First-principles data

Crystal & Symmetry & System & lab value & Theory & Remark & Result \\
\hline
trigonal copper gallium aluminum oxide (Cu2GaAlO4) & P-3m1 & Si incorporated on the Ga sublattice (Si_{Ga}), sublattice concentration 1/4 & - & PBEsol & - & unit-cell edge length a 2.889 angstrom; c-axis length 11.45 angstrom; avg. dopant–NN distance (6 neighbors) 1.824 angstrom; per-atom volume change ΔV/V0 -0.805 % \\
Mg3ZnS2Te2 & Cmm2 & Cl substituting for S, 1 in 8 & - & PBEsol & - & unit-cell edge length a 8.629 angstrom; unit cell dimension b 8.522 angstrom; c-axis length 5.840 angstrom; avg. dopant–NN distance (4 neighbors) 2.827 angstrom; per-atom volume change ΔV/V0 1.701 % \\
Cs4PbCl6 & R-3c & - & a = 13.182, c = 16.641 Å & PBE & - & unit-cell edge length a 13.48 angstrom; c-axis length 16.83 angstrom; ρ 3.580 g cm⁻³; mean nearest-neighbor separation 3.165 angstrom; average distance between Cs and its 6 nearest neighbours 3.596 angstrom \\
orthorhombic titanium palladium silicide (TiPdSi2) & Pmc2_1 & - & - & PBEsol & - & unit-cell edge length a 3.728 angstrom; unit cell dimension b 4.758 angstrom; c-axis length 6.526 angstrom; ρ 6.039 g cm⁻³; mean nearest-neighbor separation 2.441 angstrom; closest atom–atom distance 2.435 angstrom \\
trigonal yttrium scandium indium nitride (Y3Sc2InN6) & P3m1 & Mg incorporated on the Y sublattice (Mg_{Y}) (site 3 of 3), sublattice concentration 1/9 & - & r2SCAN & - & unit-cell edge length a 3.336 angstrom; c-axis length 16.21 angstrom; avg. dopant–NN distance (6 neighbors) 2.367 angstrom; per-atom volume change ΔV/V0 -1.383 % \\
tetragonal barium calcium titanium oxide (BaCaTi2O6) & P4/mmm & - & - & PBEsol & - & unit-cell edge length a 3.919 angstrom; c-axis length 7.819 angstrom; ρ 5.105 g cm⁻³; mean nearest-neighbor separation 2.100 angstrom; average distance between Ca and its 12 nearest neighbours 2.720 angstrom \\
trigonal AsIn2P & P3m1 & - & - & PBEsol & - & unit-cell edge length a 4.221 angstrom; c-axis length 6.936 angstrom \\
tetragonal intermetallic Ti3Pd5 & P4/mmm & Sc incorporated on the Ti sublattice (Sc_{Ti}) (next to 10 Pd and 4 Ti), sublattice concentration 1/12 & - & PBEsol & - & unit-cell edge length a 3.266 angstrom; c-axis length 11.39 angstrom; avg. dopant–NN distance (14 neighbors) 2.921 angstrom; per-atom volume change ΔV/V0 0.836 % \\
SnSiC2 & P63mc & B substituting for C (next to 3 Si and 1 Sn), 1 in 16 & - & PBE & - & unit-cell edge length a 3.348 angstrom; c-axis length 11.11 angstrom; avg. dopant–NN distance (4 neighbors) 2.085 angstrom; per-atom volume change ΔV/V0 1.029 % \\
Hf2ZrSe3Te3 & Cm & - & - & PBE+D3(BJ) & - & unit-cell edge length a 19.78 angstrom; unit cell dimension b 3.796 angstrom; c-axis length 6.390 angstrom; ρ 7.394 g cm⁻³; mean nearest-neighbor separation 2.732 angstrom; lattice parameter β (conventional cell) 90.91 deg \\
monoclinic Al2As4In3Sb & Cm & Si incorporated on the Al sublattice (Si_{Al}) (next to 4 As), sublattice concentration 1/6 & - & PBE & - & unit-cell edge length a 7.487 angstrom; unit cell dimension b 4.313 angstrom; c-axis length 17.79 angstrom; avg. dopant–NN distance (4 neighbors) 2.538 angstrom; per-atom volume change ΔV/V0 0.250 % \\
hexagonal zirconium monocarbide & P6_3/mmc & - & ZrC (Fm-3m): density = 6.51 g/cm³ & PBEsol & - & unit-cell edge length a 3.343 angstrom; c-axis length 5.252 angstrom; ρ 6.745 g cm⁻³; mean nearest-neighbor separation 2.334 angstrom; average distance between C and its 6 nearest neighbours 2.334 angstrom \\
monoclinic tantalum diarsenide & C2/m & - & a = 9.329, b = 3.385, c = 7.753 Å (powder XRD, on the paper's own axes), density = 10.34 g/cm³ (NbAs2 type, X-ray density, X-ray diffraction) & PBEsol & - & unit-cell edge length a 9.345 angstrom; unit cell dimension b 3.373 angstrom; c-axis length 7.755 angstrom; ρ 10.35 g cm⁻³; mean nearest-neighbor separation 2.595 angstrom; lattice parameter β (conventional cell) 119.7 deg \\
GeSe4Sn & - & ultrathin sheet & - & PBE & - & unit-cell edge length a 3.753 angstrom; unit cell dimension b 6.512 angstrom; mean nearest-neighbor separation 2.629 angstrom; vertical height h between the lowest and highest atoms 3.144 angstrom; average distance between Ge and its 6 nearest neighbours 2.617 angstrom \\
hexagonal iron niobium selenide (FeNbSe4) & P-6m2 & - & - & PBE+D3(BJ) & - & unit-cell edge length a 3.365 angstrom; c-axis length 12.00 angstrom \\
monoclinic SeTe2 & C2 & - & - & r²SCAN+D3(BJ) & doubtful & unit-cell edge length a 7.470 angstrom \\
HfTiC & Cmmm & Zr substituting for Ti, 1 in 8 & - & r2SCAN & - & unit-cell edge length a 7.163 angstrom; unit cell dimension b 7.663 angstrom; c-axis length 3.269 angstrom; avg. dopant–NN distance (3 neighbors) 2.265 angstrom; per-atom volume change ΔV/V0 1.859 % \\
orthorhombic HZO & Cmmm & Cu incorporated on the Zr sublattice (Cu_{Zr}), sublattice concentration 1/4 & - & r2SCAN & - & unit-cell edge length a 6.798 angstrom; unit cell dimension b 6.824 angstrom; c-axis length 3.195 angstrom; avg. dopant–NN distance (6 neighbors) 2.018 angstrom; per-atom volume change ΔV/V0 -2.291 % \\
trigonal cadmium mercury telluride (Cd3HgTe4) & P3m1 & Bi incorporated on the Hg sublattice (Bi_{Hg}) (site 1 of 2), 25% Bi-doped & - & PBEsol & - & unit-cell edge length a 4.600 angstrom; c-axis length 30.53 angstrom; avg. dopant–NN distance (4 neighbors) 3.063 angstrom; per-atom volume change ΔV/V0 1.853 % \\
Hf6FeGa2 & P-62m & - & - & PBEsol & - & unit-cell edge length a 7.699 angstrom; c-axis length 3.283 angstrom \\
tetragonal BaCuFeO5Y & P4mm & N incorporated on the O sublattice (N_{O}) (5-fold site), 10% N-doped & - & PBEsol & - & unit-cell edge length a 3.862 angstrom; c-axis length 7.397 angstrom; mean dopant–nearest-neighbour distance 1.717 angstrom; per-atom volume change ΔV/V0 -1.359 % \\
Bi4O4Cl3Br & Amm2 & - & - & PBE & - & unit-cell edge length a 3.912 angstrom; unit cell dimension b 7.822 angstrom; c-axis length 17.15 angstrom \\
Janus SSeSn & - & - & - & PBE+D3(BJ) & - & unit-cell edge length a 3.754 angstrom; c-axis length 5.909 angstrom; ρ 5.291 g cm⁻³; mean nearest-neighbor separation 2.643 angstrom; average spacing between adjacent layers 5.909 angstrom \\
hexagonal triiron nitride & P6_322 & - & a = 4.698, c = 4.379 Å & PBE & - & unit-cell edge length a 4.655 angstrom; c-axis length 4.311 angstrom \\
trigonal indium gallium selenide (InGa3Se4) & P3m1 & Al incorporated on the In sublattice (Al_{In}), sublattice concentration 1/4 & - & r²SCAN+D3(BJ) & - & unit-cell edge length a 3.802 angstrom; avg. dopant–NN distance (4 neighbors) 2.435 angstrom \\
orthorhombic cesium chloride & Cmmm & ε_biaxial = -3%, strain plane (110) & - & LDA & - & unit-cell edge length a 5.453 angstrom; unit cell dimension b 5.720 angstrom; c-axis length 3.856 angstrom \\
Ge4SeTe3 & - & ultrathin sheet & - & PBE & doubtful: the k-mesh, or the interpolation on it, may be too coarse & unit-cell edge length a 8.366 angstrom; unit cell dimension b 8.717 angstrom; vertical height h between the lowest and highest atoms 3.078 angstrom \\
orthorhombic hafnium tungsten oxide (HfWO5) & Pmm2 & N incorporated on the O sublattice (N_{O}) (site 6 of 6), 5% N-doped & - & PBEsol & - & unit-cell edge length a 3.839 angstrom; unit cell dimension b 13.29 angstrom; c-axis length 3.889 angstrom; avg. dopant–NN distance (2 neighbors) 2.007 angstrom; per-atom volume change ΔV/V0 1.030 % \\
TaNbO5 & Pm & Mo substituting for Ta, 1 in 4 & - & PBE & - & unit-cell edge length a 3.885 angstrom; unit cell dimension b 3.870 angstrom; c-axis length 6.807 angstrom; avg. dopant–NN distance (6 neighbors) 1.974 angstrom; per-atom volume change ΔV/V0 -0.263 % \\
trigonal AsGa4PSb2 & P3m1 & - & - & PBEsol & - & unit-cell edge length a 4.115 angstrom; c-axis length 13.57 angstrom \\
orthorhombic CN2Nb3 & Amm2 & - & - & r2SCAN & - & unit-cell edge length a 2.925 angstrom; unit cell dimension b 9.211 angstrom; c-axis length 5.219 angstrom; ρ 7.527 g cm⁻³; mean nearest-neighbor separation 2.093 angstrom; closest atom–atom distance 2.039 angstrom \\
hexagonal intermetallic Cu6GaSn & P-6m2 & - & - & r2SCAN & - & unit-cell edge length a 5.352 angstrom; c-axis length 4.232 angstrom \\